Computed values

We ran PET-MAD-S 1.6 (machine-learned potential) on CdSnSe2 (space group P-4m2) and found that its enthalpy of formation is -0.39 eV per atom.
We ran PBE+D3(BJ) on ordered ZnS0.5Te0.5 (space group R3m) (+0.75% biaxial strain in the (0001) plane) and found that its V/N is 23.8 Å^3/atom.
We ran DFT (PBE) on ordered Si0.125Ge0.875 (space group P-43m) and found that its polycrystalline P-wave velocity is 5.112 km/s, its isotropic aggregate VS is 3.118 km/s and its ΘD (elastic) is 357.3 K.
When wurtzite gallium phosphide (space group P63mc) is calculated with SCAN, the computed smallest direct gap is 1.683 eV. Experimentally, GaP (P63mc) has a band gap of 2.19 eV (nanostructure, film, 10 K, photoluminescence excitation).
When ordered Al0.5Ga0.5F3 (space group R-3) is calculated with DFT (PBE), the Γ-point frequency of the computational cell's topmost phonon branch is 654.1 1/cm.
We ran rVV10 on LiAlSi (space group F-43m) and found that its computed smallest direct gap is 1.800 eV.
When A-type yttrium oxide (space group P-3m1) is calculated with DFT (PBE), the CBM effective mass is 0.79 m_e.
When sphalerite (zinc sulfide) is calculated with TPSS, the V/N is 19.8 Å^3/atom. When it is measured, the volume is 19.78 Å³/atom (diffraction).